ScIr2Al (No. 225) by phonons alone in r2SCAN, at 300 K -> mean free path of electrons at 300 K in r2SCAN 152.4 nm
PbHfO3 (lead hafnium oxide) (No. 160) by HSE06 -> calculated band gap 4.13 eV; vs measured: PbHfO3 (perovskite, Pbam): band gap = 3.4 eV (optical measurement)
LiLa2SbO6 (No. 148) by r²SCAN -> formation energy -2.85 eV per atom
CrTe2Cl (No. 63) by HSE06 -> band gap by HSE06 0.40 eV
SrSn4Te5 (No. 87), temperature: 600 by self-consistent phonons (a learned potential corrected by r2SCAN+rVV10, on DFT's structure as the potential relaxed it when warm) -> lowest static frequency in the superlattice at 600 K by SCPH in a potential corrected to r2SCAN 19 cm⁻¹, static frequency of the softest mode that doubles the cell at 600 K by SCPH in a potential corrected to r2SCAN 26 cm⁻¹, static frequency of the lowest optical mode at Γ at 600 K by SCPH in a potential corrected to r2SCAN 36 cm⁻¹, static frequency of the lowest optical mode at Γ, if it's polar, at 600 K by SCPH in a potential corrected to r2SCAN 36 cm⁻¹, anharmonicity σ at 600 K by SCPH in a potential corrected to r2SCAN+rVV10 0.48, volume at 600 K by SCPH in a potential corrected to r2SCAN 34.19 Å³ per atom
Li3Mg2TaO6 (C2/c), no spin by r²SCAN -> density 5.19 g/cm³, cohesive energy 5.55 eV/atom
NiGeS (No. 14) by r²SCAN -> formation energy -0.42 eV per atom
Pd5HgIn4 (No. 166) by GGA-PBEsol -> volume 17.1 Å³ per atom
CsInTe2 (No. 140) by r2SCAN, of the electrons alone, at long wavelengths -> birefringence 0.385, refractive index 2.464
ThNi2P2 (Pnma) by r2SCAN, from the optical spectrum -> plasma energy of the free electrons 2.69 eV
LuZrGe (No. 129) by isotropic Eliashberg theory in PBEsol -> superconducting temperature by isotropic Eliashberg theory 0.5 K
InSnSbO6 (No. 8) by HSE06 -> formation energy -1.49 eV per atom
MgHg (Pm-3m) by GGA-PBEsol -> resistivity at 300 K of a square wire 8 nm wide 13.3 μΩ cm
KAcO2 (No. 166) by HSE06 -> calculated least direct gap 5.01 eV, density 6.14 g/cm³, energy above competing phases -95 meV/atom
KAgI2 (Cmc21) by r2SCAN+rVV10 -> change of the mean refractive index with pressure 44.78 10⁻³ per GPa, largest stress-optic coefficient 42.39 per TPa, largest acousto-optic figure of merit for longitudinal sound 76.2 10⁻¹⁵ s³/kg, largest Brillouin figure n⁷p²/ρv 801 10⁻⁹ m² s/kg
LaNiGe (No. 62) by a learned potential, at 300 K with vibrations, on a structure that the potential relaxed and DFT didn't -> volume at 300 K with vibrations by a learned potential 20.04 Å³ per atom
Cs2Sr2(CO3)3 (No. 199) by HSE06 -> calculated least direct gap 6.49 eV
LiSnAsTe (No. 29) by GGA-PBEsol -> magnetic moment 0.00 μB per atom
KSn2I5 (No. 140) by r2SCAN+rVV10 with independent particles and HSE06's gap -> electronic permittivity by independent particles 6.34, spread of the onset of absorption between polarisations 0.40 eV, limiting solar efficiency of a film 500 nm thick 11.9 %, absorption coefficient at 589 nm 0.01 per μm
Rb2NaBiCl6 (No. 225) by r2SCAN+rVV10 -> formation energy -1.87 eV per atom
Hg2SO4 (dimercury sulfate) (No. 13) by r2SCAN+rVV10 -> highest vibration at Γ, without the longitudinal shift 1184 cm⁻¹, strongest Raman line between 120 and 400 cm⁻¹ 148 cm⁻¹, scattering efficiency of the strongest Raman line between 120 and 400 cm⁻¹ 324.0 10⁻⁹ per cm and steradian, scattering efficiency of all the Raman lines between 120 and 400 cm⁻¹, longitudinal ones aside 692.9 10⁻⁹ per cm and steradian, share of the strongest Raman line between 120 and 400 cm⁻¹ in the spectrum's area 27 %
CsLiSO3·2H2O (No. 8) by at 0 K, r2SCAN -> largest clamped Pockels coefficient r 3.12 pm/V, largest clamped n³r over the permittivity along the field 2.08 pm/V, clamped n³r in the best direction 11.7 pm/V
Th3Cd2C (No. 65) by r²SCAN -> magnetic moment 0.00 μB per atom
Ba2ZrSi2O8 (No. 100) by G0W0 from r2SCAN -> least direct gap by G0W0 from r2SCAN 7.12 eV, excess of the least direct gap over the band gap by G0W0 from r2SCAN 0.03 eV